r2SCAN run on wurtzite-derived ZnSiN2 finished: unit-cell edge length a = 5.235 Å, b-axis lattice constant = 6.253 Å, unit cell dimension c = 5.022 Å; vs expt.: a = 5.246, b = 6.28, c = 5.022 Å (powder XRD, on the paper's own axes)
r2SCAN run on copper zinc tin sulfide (Cu2ZnSnS4) in I-42m, No. 121, Pd at the Zn position, 1 in 4 finished: unit-cell edge length a = 5.419 Å, unit cell dimension c = 10.82 Å, mean distance between the dopant and its 4 nearest neighbours = 2.377 Å, atomic volume change ΔΩ/Ω_0 = 0.225 %
HSE06 run on silver oxide (Ag2O3) in Fdd2, No. 43 finished: unit-cell edge length a = 10.44 Å, b-axis lattice constant = 12.74 Å, unit cell dimension c = 3.818 Å; vs expt.: a = 10.49, b = 12.869, c = 3.664 Å (diffraction, on the paper's own axes)
r2SCAN run on palladium telluride (Pd3Te4) in C2/m, No. 12, Br at the Te position (4-fold site), 1 in 16 finished: unit-cell edge length a = 13.29 Å, b-axis lattice constant = 4.151 Å, unit cell dimension c = 7.014 Å, mean distance between the dopant and its 4 nearest neighbours = 2.870 Å, atomic volume change ΔΩ/Ω_0 = 0.197 %
r²SCAN+D3(BJ) run on zirconium titanium tin telluride (Zr2TiSnTe8) in P2/m, No. 10 finished: unit-cell edge length a = 6.564 Å, b-axis lattice constant = 8.068 Å, unit cell dimension c = 6.934 Å
r2SCAN run on niobium nitride (Nb3N) in Pnma, No. 62, Zr at the Nb position (14-fold site), 1 in 24 finished: unit-cell edge length a = 5.530 Å, b-axis lattice constant = 8.047 Å, unit cell dimension c = 5.474 Å, mean distance between the dopant and its 2 nearest neighbours = 2.231 Å, atomic volume change ΔΩ/Ω_0 = 0.674 %
r2SCAN run on calcium rhodium arsenide (Ca2Rh3As) in R-3m, No. 166 finished: unit-cell edge length a = 5.524 Å, unit cell dimension c = 11.92 Å
r2SCAN run on Ba2ZrTiO6 in P4mm, Nb substituting for Zr, 1 in 4 finished: unit-cell edge length a = 5.762 Å, unit cell dimension c = 4.153 Å, mean distance between the dopant and its 6 nearest neighbours = 2.020 Å, atomic volume change ΔΩ/Ω_0 = -1.189 %
r2SCAN run on Sr2Ni2As2N in C2/m, No. 12, Sn at the As position, 1 in 8 finished: unit-cell edge length a = 11.75 Å, b-axis lattice constant = 3.994 Å, unit cell dimension c = 7.100 Å, mean distance between the dopant and its 3 nearest neighbours = 2.522 Å, atomic volume change ΔΩ/Ω_0 = 1.903 %
r²SCAN+rVV10 run on tantalum selenide (TaSe3) in P2_1/m, No. 11, Au at the Ta position (site 1 of 2), 1 in 12 finished: unit-cell edge length a = 9.943 Å, b-axis lattice constant = 3.520 Å, unit cell dimension c = 10.48 Å, mean distance between the dopant and its 8 nearest neighbours = 2.802 Å, atomic volume change ΔΩ/Ω_0 = 0.842 %
r2SCAN run on intermetallic Hf2CuGa in Fm-3m, No. 225 finished: unit-cell edge length a = 6.517 Å, mass per unit volume = 11.76 g/cm^3, mean distance to the closest neighbouring atom = 2.822 Å, minimum interatomic distance = 2.822 Å
r2SCAN run on TaMo6 in R-3m finished: unit-cell edge length a = 4.488 Å, unit cell dimension c = 19.23 Å, mass per unit volume = 11.24 g/cm^3, mean distance to the closest neighbouring atom = 2.717 Å, minimum interatomic distance = 2.697 Å